[vdW-DF3-opt1] zinc-blende ZnSe [F-43m], +5.4% shear strain between [110] and [001]: calculated bandgap = 1.0 eV [lab value: unstrained ZnSe (F-43m): band gap 2.7 eV (bulk)]
[PET-OMat-S (machine-learned potential)] Ni2PtRuGe2 [P4mm, tetragonal]: Voigt–Reuss–Hill shear modulus = 48.89 GPa, VRH-averaged elastic modulus E = 135.2 GPa, elastic constant C11 = 215.4 GPa, elastic constant C12 = 181.8 GPa, elastic constant C13 = 159.3 GPa, elastic constant C33 = 302.1 GPa
[BEEF-vdW] SnLu4C2P [P-6m2, hexagonal]: near-Fermi-level density of states (DOS, window half-width ≈ 0.2 eV) = 0.268 states/eV per atom
[vdW-DF3-opt1] CuRh2Hf [P4/mmm, tetragonal]: ΔEf = -0.7 eV/atom
[HISS+SOC] orthorhombic yttrium indium oxide, at 4.5 GPa: mean atomic volume = 12 Å³ per atom [lab value: YInO3 (P63cm) at ambient pressure: volume 13.86 Å³/atom (diffraction)]
[HSE06] VW2HfC4 [P4/mmm, tetragonal] (remark: doubtful: it includes the strain energy of another functional's geometry): ΔEf = -0.2 eV/atom
[r2SCAN] ZnPd3CuHf [R3m, rhombohedral]: ρ = 11.13 g/cm3, average distance from each atom to its closest neighbor = 2.600 Å, a-axis lattice constant = 5.260 Å, lattice parameter c = 11.71 Å, average distance from the Pd site to its 6 nearest neighbors = 2.577 Å
[AM05] NaGeAs [P6_3mc, hexagonal] (remark: doubtful: the gap is so narrow that the bands may be inverted): mh* (harmonic average over directions) = 0.366 m₀
[PET-MAD-S 1.6 (machine-learned potential)] In2AlPd9 [Immm, orthorhombic], +1.6% biaxial strain in the (001) plane: mean atomic volume = 16 Å³ per atom
[HSE06] NbTiO4 [Cmmm, orthorhombic]: calculated bandgap = 0.0 eV
[PET-MAD-S 1.6 (machine-learned potential)] Al4N3P [Pmm2]: Voigt–Reuss–Hill shear modulus = 93.84 GPa, VRH-averaged elastic modulus E = 234.6 GPa, VRH Poisson's ratio = 0.250, empirical Vickers hardness estimate = 14.17 GPa, polycrystalline longitudinal sound velocity = 9.637 km/s, transverse sound velocity vt of the polycrystalline aggregate = 5.566 km/s
[LDA] MoWCdSrO8 [I-4, tetragonal]: CBM effective mass = 0.91 m₀